Simulation summary

crystal & symmetry & system & method & V/N [Å^3/atom] & lab value \\
\hline
ordered Sn$_{0.75}$Ge$_{0.25}$Te & P2/c, No. 13 & -1.5% uniaxial strain along [001] & r2SCAN & 31.1 & - \\
ordered Sr$_{0.5}$Ca$_{0.5}$S$_2$ & P4/nbm, No. 125 & - & PET-OMAD-S (machine-learned potential) & 21.5 & - \\
GeBr$_3$ & R$\bar{3}$, No. 148 & - & rev-vdW-DF2 & 34.9 & - \\
Ni$_4$AgSe$_8$ & F$\bar{4}$3m, No. 216 & +1.6% uniaxial strain along [111] & r2SCAN & 20.4 & - \\
CoNi$_3$SiGe & P$\bar{6}$m2, No. 187 & - & PBEsol & 11.0 & - \\
MnB$_2$ & R$\bar{3}$m, No. 166 & - & PBEsol & 7.5 & MnB2 (P6/mmm): volume = 7.92 Å³/atom (diffraction) \\
Y6CdIn5 & Cmmm & - & PBEsol & 25.3 & - \\
Pt$_2$Zr$_2$O & P4/mmm, No. 123 & - & BEEF-vdW & 16.4 & - \\
Ir2AlB & Cmcm & - & r2SCAN & 12.2 & - \\
Ti$_5$Te$_4$ & I4/m, No. 87 & at 0.5 GPa & PBEsol & 20.4 & Ti5Te4 (I4/m) at ambient pressure: volume = 21.65 Å³/atom (diffraction) \\
Gd$_2$Rh$_3$Al & R$\bar{3}$m, No. 166 & - & HSE06 & 18.0 & - \\
NbW$_7$ & P4/mmm, No. 123 & +1.2% uniaxial strain along [110] & GFN1-xTB (tight binding) & 16.8 & - \\